Computed values

As measured, ZnSe (F-43m) has a longitudinal speed of sound of 4.58 km/s, a transverse speed of sound of 2.46 km/s and a Debye temperature of 271 K (calorimetric, extrapolated to 0 K). PET-OMat-S+D3(BJ) (machine-learned potential) predicts that zinc-blende ZnSe (F-43m) has a longitudinal wave velocity of the polycrystalline aggregate of 4.338 km s⁻¹, a S-wave velocity of the polycrystalline material of 2.276 km s⁻¹ and a θD^el of 267.8 K.

PBEsol gives an atomically thin sheet of AlFeP2S6 (uniaxial Δa/a0 = -2.4%, with a the shortest lattice vector) an electron affinity of 4.27 eV.

PBEsol gives Mg2HfSnO6 (P4/mmm, #123) an average volume per atom of 13.0 Å3/atom.

In the lab, Cu3PSe4 (Pmn21) shows a = 7.697, b = 6.661, c = 6.381 Å (diffraction, on the paper's own axes). r²SCAN gives Cu3PSe4 (Pmn21) (+0.5% biaxial strain in the (100) plane) a lattice parameter along the a axis of 7.646 Å, a b-axis length of 6.700 Å, a c of 6.407 Å, a ρ of 5.438 g/cm3, a mean nearest-neighbour (NN) spacing of 2.319 Å and a min. Se–1NN distance of 2.263 Å.

PBE predicts that Ru3PtRh2 (P3m1, #156) ((0001) biaxial strain, ε = -1%) has a N(EF) of 1.145 states/eV per atom.

BLYP gives ordered Cd0.5Zn0.5Te (P3m1, #156) (remark: without LO-TO splitting) a highest phonon wavenumber at q = 0 (without LO–TO splitting) of 150 cm-1.

rev-vdW-DF2 gives a sheet of MgSiS3 (remark: doubtful) a vacuum work function of 5.06 eV.

Experiment gives unstrained Tl3AsSe3 (R3m) a band gap of 1.3 eV. LDA gives Tl3AsSe3 (R3m, #160) (at the lattice parameters of Tl3AsS3) a calculated lowest direct bandgap of 0.295 eV.

LDA gives an atomically thin sheet of ordered GeS0.5Se1.5 a mean nearest-neighbour (NN) spacing of 2.466 Å, a thickness between the outermost atoms of 3.037 Å, a lattice parameter along the a axis of 3.480 Å, a b-axis length of 6.069 Å and a mean bond length between the Ge site and its 6 nearest neighbours of 2.498 Å.

SevenNet-l3i5+D3(BJ) (machine-learned potential) gives ordered WS0.5Se1.5 (P-6m2, #187) a ΔE relative to the P3m1 configuration of 0.127 meV atom⁻¹.

MACE-MPA-0 (machine-learned potential) gives Zr3Co3Ge2Si (P-6, #174) (remark: without LO-TO splitting) a highest phonon wavenumber at q = 0 (without LO–TO splitting) of 378 cm-1.

PBE+U predicts that K3Cr2F9 (P63/mmc) has a formation energy from the elements of -3.09 eV/atom.

PBEsol predicts that an atomically thin sheet of Zn2PBr (uniaxially strained by +1.5% along a shortest lattice vector, transverse dimensions unchanged) (remark: doubtful) has an ionization potential of 4.30 eV.

LDA predicts that L12 NbRu3 (Pm-3m, #221) (at p = 7.5 GPa) has an electronic density of states near the Fermi level (within about 0.2 eV) of 1.041 states/eV per atom, an average band velocity magnitude at EF of 5.191 10⁵ m/s, a Hill-averaged shear modulus GH of 157.4 GPa, a Hill Young's modulus EH of 410.7 GPa, a C11 of 488.5 GPa and a C12 of 279.9 GPa.

r²SCAN predicts that IrCu2Al3 (Fmm2, #42) (at p = 3 GPa) has an average volume per atom of 13.4 Å3/atom.

In experiments on WO3 (P4/nmm), a = 5.25, c = 3.915 Å (α (tetragonal), phase stable 720 to 900 C). In experiments on WO3 (P21/c), the density is 7.16 g/cm³ (crystalline, approximate). PBEsol gives WO3 (P4/nmm) a lattice parameter along the a axis of 5.337 Å, a c of 3.914 Å, a ρ of 6.905 g/cm3, a mean nearest-neighbour (NN) spacing of 1.837 Å, a min. O–1NN distance of 1.772 Å and a longest O bond length in the first coordination shell of 1.901 Å.

PBEsol gives TiTaSi2 (P-6m2, #187) a calculated band gap of 0.00 eV.

In the lab, Tl2As2SnS6 (P-3) shows a band gap of 1.68 eV (powder, diffuse reflectance). HSE06@PBE gives erniggliite (Tl2As2SnS6) a calculated lowest direct bandgap of 1.780 eV.

r²SCAN gives HfZr5N6 (P-6m2) (+3.6% biaxial strain in the (10-10) plane, other dimensions held) an electronic density of states near the Fermi level (within about 0.4 eV) of 0.303 states/eV per atom, an E(ε) − E(0) of 56.49 meV atom⁻¹ and an average in-plane stress (tensile positive) of 19.51 GPa.

PET-MAD-S 1.6 (machine-learned potential) predicts that Al2B4N5As (Cm, #8) (remark: doubtful: it includes the strain energy of another functional's geometry) has a formation energy from the elements of -0.86 eV/atom.

PBE gives ordered W0.5Mo0.5C (P63/mmc, #194) ((0001) biaxial strain, ε = -0.75%) an electronic density of states near the Fermi level (within about 0.2 eV) of 0.273 states/eV per atom.

In experiments on AlN (wurtzite, P63mc), the bulk modulus is 210 GPa (300 K, adiabatic, derived from single-crystal stiffnesses). MACE-MPA-0 (machine-learned potential) gives layered hexagonal AlN (P63/mmc, #194) (initial space group P63/mmc) a B0 of 223 GPa.

HSE06 predicts that GeSb2S2Te2 (R3m, #160) ((0001) biaxial strain, ε = +1%) has a calculated band gap of 0.91 eV.

EAM (force field) predicts that L10 PdNi (remark: without LO-TO splitting) has a highest phonon wavenumber at q = 0 (without LO–TO splitting) of 254 cm-1.

LDA predicts that ScSb3Se2Te4 (R3m, #160) has an average volume per atom of 28.8 Å3/atom.

r2SCAN+D3(BJ) predicts that Sb2S3 (R-3m, #166) ((0001) biaxial strain, ε = -1%) (remark: doubtful: it includes the strain energy of another functional's geometry) has an E(ε) − E(0) of 1.217 meV atom⁻¹.

PBEsol gives Ni3Al4 (C2/m, #12) (-2.4% strain along the [100] axis, no transverse cell relaxation) an electronic density of states near the Fermi level (within about 0.2 eV) of 0.482 states/eV per atom, an E(ε) − E(0) of 3.579 meV atom⁻¹ and an axial stress under uniaxial loading (tensile positive) of -3.470 GPa.

r²SCAN gives L12 ScPt3 (Pm-3m, #221) an electronic density of states near the Fermi level (within about 0.2 eV) of 0.667 states/eV per atom and an average band velocity magnitude at EF of 4.020 10⁵ m/s.

r²SCAN gives FeB-type TiSi (Pnma, #62) (uniaxial strain ∥ [010]: +1.6%) a longest Si bond length in the first coordination shell of 2.739 Å and a mean transverse strain ε_trans of -0.441 %.

PBE predicts that Sc2GaBi3 (P-6m2) (-2.25% biaxial strain in the (11-20) plane) has an electronic density of states near the Fermi level (within about 0.2 eV) of 0.574 states/eV per atom, an E(ε) − E(0) of 3.114 meV atom⁻¹ and an average in-plane stress (tensile positive) of -0.873 GPa.

PBEsol gives Mn6Ga2CN (P4/mmm, #123) (uniaxial strain ∥ [001]: -2.25%) a magnetic moment of 0.72 μ_B/atom.

PBEsol gives ordered Nb0.75Ta0.25O2 (C222, #21) (strained +2.25% in shear between [100] and [001]) a calculated band gap of 0.00 eV.